Computed values

| compound | space group | case | method | cell volume per atom [Å3/atom] | experimental value |
|---|---|---|---|---|---|
| Ti3V2N5 | Immm, no. 71 | -1% uniaxial strain along [100] | PET-MAD-S 1.6 (machine-learned potential) | 9 | - |
| NaLiNbO2 | P3m1, no. 156 | - | vdW-DF-cx | 13 | - |
| TaW2 | I4/mmm, no. 139 | - | EAM (force field) | 16 | - |
| W2Mo2SSe7 | P3m1, no. 156 | - | LDA | 19 | - |
| bismuth iodide (BiI3) | P-31m, no. 162 | - | PBE+D3(BJ) | 42 | BiI3 (R-3): volume 42.23 Å³/atom (diffraction) |
| Ga2AlAs3 | Imm2, no. 44 | +1% biaxial strain in the (001) plane | GGA-PBEsol | 23 | - |
| delafossite CuInO2 | R-3m | - | vdW-DF-cx | 14 | volume 13.60 Å³/atom (diffraction) |
| trigonal Te | P3121 | - | LDA | 32 | volume 33.94 Å³/atom (diffraction) |
| Ru9Rh | P-6m2, no. 187 | -1% biaxial strain in the (0001) plane | r²SCAN | 13 | - |
| scandia (Sc2O3) | R-3c, no. 167 | - | PET-MAD-S 1.6 (machine-learned potential) | 12 | Sc2O3 (Ia-3): volume 11.89 Å³/atom (296 K, diffraction) |
| TiSiC2 | P63mc, no. 186 | - | CHGNet 0.3.0 (machine-learned potential) | 12 | - |
| AlB7P8 | P-6m2, no. 187 | - | PBE+D3(BJ) | 16 | - |